SnTlSbSe3 in No. 2 / r2SCAN+rVV10 / net magnetization 0.00 μ_B/atom
reidite-type hafnium silicate / r2SCAN / static k value 14.0 [measured: HfSiO4 (I41/amd): static permittivity = 9.71 (powder, LCR meter at 1 MHz)]
GdFeO3-type bismuth manganite / r2SCAN / calculated smallest direct gap 0.18 eV [measured: BiMnO3 (monoclinic distorted perovskite, C2/c): band gap = 0.9 eV (powder, soft X-ray emission and absorption)]
PaTaN3 (protactinium tantalum nitride) in No. 63 / r2SCAN / volumetric mass density 12.40 g cm⁻³ / cohesive energy (E_coh) 7.38 eV/atom / N(E_F) 0.179 per eV per atom
Y2FeSnO7 (yttrium iron tin oxide) in No. 12 / r2SCAN+U / calculated smallest direct gap 0.30 eV
KTaN2 in P41212 / r2SCAN+rVV10 / atomic volume 18.4 Å³ per atom
NaAcRe2O6 (sodium actinium rhenium oxide) in No. 51 / r2SCAN / maximum local magnetic moment 1.06 Bohr magnetons / J_s 0.00 T / energetic preference for ferromagnetism over the lowest-lying alternative ordering -394 meV per magnetic atom
BaHo2NiO5 (barium holmium nickel oxide) in No. 71 / PBE (remark: 4f levels left out) / calculated energy gap 0.87 eV
FeSbOF6 in No. 9 / r2SCAN+U / E_form -2.35 eV/atom
LaMn2PdO6 (lanthanum manganese palladium oxide) in No. 71 / r2SCAN / atomic volume 10.9 Å³ per atom
Tl4V2O7 (thallium pyrovanadate) in No. 164 / r2SCAN+rVV10 / atomic volume 17.7 Å³ per atom [measured: volume = 18.17 Å³/atom (293 K, diffraction)]
MgFeF6 (magnesium iron fluoride) in No. 14 / r2SCAN+U / volumetric mass density 3.26 g cm⁻³ / energy relative to competing phases 25 meV per atom
AgBiTe2 (silver bismuth telluride) in No. 186 / HSE06 / calculated energy gap 1.09 eV [measured: AgBiTe2 (rocksalt (B1), Fm-3m): band gap = 0.3 eV]
Cs2NaCeBr6 in Fm-3m / PBEsol / f-electron excitation energy to the unoccupied bands in the Hubbard-I approximation 3.7 eV
Mg2NiFeO4 (magnesium nickel iron oxide) in No. 74 / r2SCAN+U / volumetric mass density 4.96 g cm⁻³ / energy relative to competing phases 47 meV per atom
Ta3Nb4B2C6 in P-3m1 / r2SCAN / E_form -0.68 eV/atom
YAg2 in I4/mmm / r2SCAN / bulk modulus B 83 GPa
V4O7 (tetravanadium heptoxide) in No. 2 / r2SCAN+U / atomic volume 10.1 Å³ per atom [measured: volume = 10.04 Å³/atom (diffraction)]
MgSr2Ge2O7 melilite / r2SCANh / net magnetization 0.00 μ_B/atom
Sc4Hf3Os5 intermetallic in No. 123 / r2SCAN / volumetric mass density 12.47 g cm⁻³ / energy relative to competing phases 14 meV per atom / cohesive energy (E_coh) 6.91 eV/atom / N(E_F) 0.15 per eV per atom
γ-P3N5 in Imm2 / PBE / bulk modulus B 127 GPa [measured: bulk modulus = 116 GPa (powder, synchrotron XRD in a diamond anvil cell to 32.6 GPa)]
Lu4YAc3O12 (lutetium yttrium actinium oxide) in No. 6 / r2SCAN / net magnetization 0.00 μ_B/atom
EuH3 (europium trihydride) in No. 225 / r2SCAN / atomic volume 9.6 Å³ per atom
MgMn4Se5 in P63/mmc / r2SCAN+rVV10 / current spin polarization along the optimal direction 0.0 % / maximum altermagnetic spin splitting 0.00 eV / mean altermagnetic spin-splitting energy ⟨ΔE⟩ 0.000 eV / E(lowest non-altermagnetic order) − E(lowest altermagnetic order) -3.4 meV per magnetic atom